{"formula": "Mn3Co4Ge", "sg": "I4/mmm, tetragonal", "xc": "r2SCAN meta-GGA", "bulk modulus [GPa]": 206}
{"formula": "Fe5AlSi4(100) surface", "sg": "P2_12_12_1, orthorhombic", "xc": "r2SCAN meta-GGA", "vacuum work function [eV]": 4.42}
{"formula": "BaCdPF", "sg": "P4/nmm", "xc": "r2SCAN+rVV10", "E_f [eV/atom]": -2.07}
{"formula": "InSn3Te4", "sg": "P4/mmm, tetragonal", "xc": "the RPA on the bulk modulus (on r2SCAN's orbitals)", "B_RPA [GPa]": 46.6}
{"formula": "double perovskite barium magnesium tungstate", "sg": "Fm-3m, cubic", "xc": "AFQMC on cohesion (with the RPA's size correction)", "atomisation energy per atom calculated with AFQMC [eV/atom]": 6.084, "correlation share of E_coh [%]": 41}
{"formula": "HgSbAs(301) surface", "sg": "I2_12_12_1, orthorhombic", "xc": "r2SCAN+rVV10", "surface energy [J/m²]": 0.48}
{"formula": "KAs2", "sg": "C2/m, monoclinic", "xc": "r2SCAN meta-GGA", "cell volume per atom [A^3/atom]": 29.2}
{"formula": "Pd3Te8", "sg": "R-3, rhombohedral", "xc": "r2SCAN meta-GGA", "E_f [eV/atom]": -0.23}
{"formula": "CsRbSe3", "sg": "Cmc2_1, orthorhombic", "xc": "HSE06 hybrid DFT", "calculated minimum direct band gap [eV]": 1.80, "calculated band gap in the presence of spin-orbit coupling [eV]": 1.68}
{"formula": "BeGeN2", "sg": "Pna2_1, orthorhombic", "case": "start: r²SCAN", "xc": "GW (G0W0 from r2SCAN)", "calculated band gap [eV]": 5.49, "experiment": "BeGeN2 (Pmc21): band gap = 4.9 eV (powder, diffuse reflectance)"}
{"formula": "gamma′-TiCo3", "xc": "r2SCAN meta-GGA", "shear elastic modulus [GPa]": 63, "tensile modulus [GPa]": 172}
{"formula": "Fe6Co(10-11) surface", "sg": "R-3m, rhombohedral", "xc": "r2SCAN meta-GGA", "surface energy [J/m²]": 2.77}
{"formula": "Pr12Ni6Tl(111) surface", "sg": "Im-3, cubic", "case": "no spin", "xc": "r2SCAN meta-GGA", "vacuum work function [eV]": 3.01}
{"formula": "CuMn2F9", "sg": "P-3m1, trigonal", "xc": "r2SCAN+U", "bulk modulus [GPa]": 111}
{"formula": "Li2CeAs2", "sg": "P-3m1", "xc": "HSE06 hybrid DFT", "bulk modulus calculated with the HSE06 hybrid functional [GPa]": 53, "G_HSE06 [GPa]": 34, "E (HSE06) [GPa]": 85}
{"formula": "FePt5", "sg": "Cmmm", "case": "(151) surface", "xc": "r2SCAN+rVV10", "vacuum work function [eV]": 5.35}